DFT results

As1 I1 Na1 P1 [Pmm2], in the AgPAsI lattice by HSEsol → calculated E_g 0.00 eV
InB5N6 [P-62m], at 4 GPa by HSE06@PBE → calculated E_g 3.16 eV
ordered AgInSe1.75S0.25 [R3m], in the Ag4Bi4Se7S lattice by PBE+D3(BJ) → calculated E_g 0.00 eV
ordered Al0.75In0.25N [Amm2], Imm2 configuration by HSE06 → calculated E_g 3.17 eV
Ge1 S1 Sb2 Te3, 2D form by HSE06 → calculated E_g 0.56 eV
ordered In0.25Ga0.375Al0.375N [Pm], -1.5% biaxial (001) strain at constant perpendicular cell length by PBEsol → calculated E_g 1.10 eV
Mo1 N2 Ru1 [P3m1] by AM05 → calculated E_g 0.00 eV
ordered Ga0.5Al0.5As0.5P0.5 [Pmm2], at 4.5 gigapascals by PBEsol+SOC → calculated E_g 0.93 eV
TiSi5C6 [P3m1] by LDA → calculated E_g 0.94 eV
K2TaNbO6 [P4mm] by HSE03 → calculated E_g 2.65 eV; vs lab value: KTa0.5Nb0.5O3 (alloy): band gap = 3.6 eV
2H-tungsten telluride, +1.5% biaxial strain parallel to (0001) by GW (G0W0 from PBE) → calculated E_g 1.09 eV; vs lab value: WTe2 (1T', 6-layer polytype): band gap = 0.06 eV (quantum spin Hall monolayer on bilayer graphene/6H-SiC, ARPES)
Bi1 Na1 O6 Zr2 [P4mm], in the NaBiTi2O6 lattice by HSE06 → calculated E_g 3.87 eV
S1 Se3 Sn1 Zr1 [P3m1], in the SnGeSSe3 lattice by r2SCAN+rVV10 → calculated E_g 0.43 eV
ordered CuAl0.75Ga0.25O2 [P-3m1] by BLYP+U → calculated E_g 1.96 eV; vs lab value: CuAl0.75Ga0.25O2 (alloy, R-3m): band gap = 3.17 eV (optical absorption)
ZrTiO4 [I-4m2] by HSE06 → calculated E_g 3.83 eV; vs lab value: ZrTiO4 (alloy, Pbcn): band gap = 3.65 eV (diffuse reflectance at room temperature)
Ge1 In2 O7 Si1 [Cm], uniaxial [001] strain of +1.6%, laterally clamped by PBEsol → calculated E_g 2.35 eV
Sn2S3Se [Pmc21] by HSE06@PBE → calculated E_g 1.39 eV
B2 Fe1 Mo1 [Pmc2_1] by PBEsol → calculated E_g 0.00 eV
delafossite AgTaN2 by HSE06@PBE → calculated E_g 1.88 eV
Hf2 O10 Sn3 [Cmmm], in the Ti2Sn3O10 lattice by PBE → calculated E_g 2.91 eV
Ge1 S1 Se1, 2D form by PBE (remark: doubtful: the gap is so narrow that the bands may be crossed or inverted) → calculated E_g 0.10 eV
ordered WHfSe0.5S0.5Te3 [Pm], in the W2Mo2SeSTe6 lattice by HSE06 → calculated E_g 0.00 eV
ordered In1.5Ga0.5O3 [R3], +3% biaxial (0001) strain at constant perpendicular cell length by PBE0@PBE → calculated E_g 2.80 eV
I-gold monobromide, +2% biaxial (110) strain at constant perpendicular cell length by HSE06@PBE → calculated E_g 2.57 eV